Computed values

The (001) surface of WTiO₄ in P2₁/c (slab thickness = 5.0 Å) was studied in DFT-PBE, where its ionization energy equals 4.80 eV. The (110) surface of stannic sulfide in I4̄2d (slab thickness = 13.0 Å) was studied in HSE06@PBE, where its ionization energy equals 7.35 eV. Experiment gives SnS2 (P-3m1) an ionisation energy of 6.44 eV (single crystal, 300 K, slight surface contamination, possible band bending, XPS). Within DFT-PBE, the (112̄0) surface of lithium gallium diselenide in R3m (slab thickness = 4.1 Å) is found to have an ionization energy of 6.27 eV. The (0001) surface of InCu3O2 in R-3m (13.0 Å film) was studied in DFT-PBE, where its ionization energy equals 4.25 eV. Within PBE0@PBE, the (001) surface of AlTaO4 in C2/m (12.4 Å film) is found to have an ionization energy of 8.53 eV. Within HSE06@PBE, the (100) surface of SiGe in C2/c (film thickness: 9.6 Å, termination: H) is found to have an ionization energy of 4.96 eV. The (010) surface of Cd2SnO4 in Pbam (5.0 Å film) was studied in DFT (LDA), where its ionization energy equals 6.05 eV. The (010) surface of CaPbF₄ in P2₁/m (slab thickness = 3.8 Å) was studied in HSE06@PBE, where its ionization energy equals 8.08 eV. The (111) surface of dipotassium telluride in Fm3̄m (slab thickness = 9.5 Å) was studied in rSCAN, where its ionization energy equals 3.70 eV. Within HSE03, a sheet of H₂NiO₂ in P3̄m1 (2-layer slab) is found to have an ionization energy of 4.03 eV. A sheet of GeBiSbTe4 in R3m (1 layer) was studied in DFT-HSE06 (remark: doubtful), where its ionization energy equals 4.82 eV. The (110) surface of Sc₃In₂N₅ in I4/mmm (slab thickness = 6.9 Å) was studied in DFT-PBE, where its ionization energy equals 4.11 eV. Within HSE06@PBE, the (110) surface of zinc-blende ZnTe (slab thickness = 4.4 Å) is found to have an ionization energy of 5.93 eV. Experiment gives it an ionisation energy of 5.76 eV ((110) face). Within DFT-HSE06, a sheet of boron monophosphide in P6₃/mmc (2-layer slab) (remark: doubtful: the k-points may have missed a band edge, or a crossing of bands) is found to have an ionization energy of 5.53 eV. Within r²SCAN+D3(BJ), a sheet of Bi₂OS₂ in P4/nmm (2-layer slab) is found to have an ionization energy of 5.09 eV. Within DFT-PBE, the (101̄0) surface of MgZnO₂ in R3̄m (slab thickness = 4.4 Å) is found to have an ionization energy of 4.17 eV. Within PBEsol+D3, the (112̄0) surface of MgZnTe₂ in R3m (slab thickness = 8.8 Å) is found to have an ionization energy of 5.52 eV. Within DFT-r2SCAN, the (112̄0) surface of Y₂GaInN₄ in R3̄m (slab thickness = 5.0 Å) is found to have an ionization energy of 3.46 eV. Within DFT-PBE, a sheet of CdI2-type hafnium(IV) selenide (1 monolayer) is found to have an ionization energy of 5.47 eV. The (11-20) surface of Hg4CdSeTe4 in R3m (9.1 Å film) was studied in r²SCAN0, where its ionization energy equals 5.93 eV. A sheet of SnSb₂Te₄ in R3̄m (1 monolayer) was studied in r²SCAN+rVV10, where its ionization energy equals 4.98 eV. A sheet of BiSbTe3 in R3m (1 layer) was studied in r²SCAN+rVV10 (remark: doubtful), where its ionization energy equals 5.31 eV. The (110) surface of rock-salt lead monoselenide (slab thickness = 4.4 Å) was studied in DFT-HSE06, where its ionization energy equals 5.22 eV. A sheet of 24H-CdI2 in P3m1 (3 layers) was studied in SCAN, where its ionization energy equals 6.59 eV.